Calculated properties

| Compound | Symmetry | Method | Volume per atom [Å³ per atom] | lab value |
|---|---|---|---|---|
| CoPdSb2 | P-3m1, trigonal | DFT (PBEsol) | 18.1 | - |
| CaRu2C2 | I4/mmm, tetragonal | PET-OMat-S (machine-learned potential) | 14.5 | - |
| WHfS4 | C2/m, monoclinic | r2SCAN+rVV10 | 19.8 | - |
| Hf5In3 | P4/mmm | MACE-MPA-0 (machine-learned potential) | 22.2 | - |
| MgSc2Sn2 | P4/mbm, tetragonal | WC | 22.8 | - |
| AlSb | P42/mnm | SevenNet-0 (machine-learned potential) | 31.6 | AlSb (F-43m): volume = 28.86 Å³/atom (diffraction) |
| Cs2CdAsH | P21/m | PET-OMat-S (machine-learned potential) | 36.2 | - |
| LaAlO3 | P21/m, monoclinic | r2SCAN meta-GGA | 14.1 | LaAlO3 (Pm-3m): volume = 11.11 Å³/atom (diffraction) |
| Rh3Sn | I4/mmm, tetragonal | SevenNet-l3i5 (machine-learned potential) | 15.7 | - |
| Rh2NiInC | P4/mmm, tetragonal | DFT (PBEsol) | 12.7 | - |
| Li2PbMnCl6 | R-3, rhombohedral | r2SCAN+rVV10 | 23.5 | - |
| RuPt4Al2 | I4mm, tetragonal | DFT (PBEsol) | 14.7 | - |
| TaMo3CN | Imm2, orthorhombic | DFT (PBEsol) | 12.2 | - |
| U2SbAsSe2 | P21/m | MACE-MPA-0 (machine-learned potential) | 23.4 | - |
| Sr2FeO3 | Immm, orthorhombic | PET-OMat-S (machine-learned potential) | 15.4 | - |
| NaAuPbSe2 | P2/c, monoclinic | r2SCAN meta-GGA | 27.6 | - |
| Ca3Cu3Ga6SnSi2 | C2, monoclinic | r2SCAN meta-GGA | 18.6 | - |
| Fr3Cu3Sb2 | R-3m, rhombohedral | HSE06 hybrid DFT | 37.5 | - |
| Bi2Te2S | C2/m, monoclinic | PET-MAD-S 1.6+D3(BJ) (machine-learned potential) | 31.3 | Bi2Te2S (R-3m): volume = 32.48 Å³/atom (diffraction) |
| PtCo5Al6 | Cmmm, orthorhombic | PET-OMat-S (machine-learned potential) | 12.2 | - |
| ordered MgTe0.5S2.5 | C2/c, monoclinic | r2SCAN meta-GGA | 21.9 | - |
| Ca3LaGe2 | Pmc21 | DFT (PBEsol) | 27.5 | - |
| tetragonal LaVO4 | I41/amd | MACE-MPA-0 (machine-learned potential) | 15.6 | LaVO4 (P21/c): volume = 13.90 Å³/atom (293 K, diffraction) |
| Cd2TaPd9 | P4/mmm | r2SCAN meta-GGA | 15.7 | - |
| Pt2Te | P63/mmc, hexagonal | DFT (PBEsol) | 19.2 | - |
| Mn4FeNi3Ge4 | Imm2, orthorhombic | SevenNet-0 (machine-learned potential) | 12.5 | - |
| TaNi2Al3 | P4/mmm, tetragonal | PET-OMat-S (machine-learned potential) | 13.6 | - |
| NiAu2Sn4 | C2/m | SevenNet-0 (machine-learned potential) | 22.6 | - |
| PdCu5Zn6 | Cmmm | r2SCAN+D3(BJ) | 12.5 | - |
| CsRbNa4Ag6P4 | P2/m, monoclinic | DFT (PBEsol) | 23.5 | - |
| Li4V4Os4Sn3Pb | P-43m, cubic | HSE06 hybrid DFT | 14.8 | - |
| HfZr2C3 | I4/mmm, tetragonal | r2SCAN+D3(BJ)+SOC | 12.7 | - |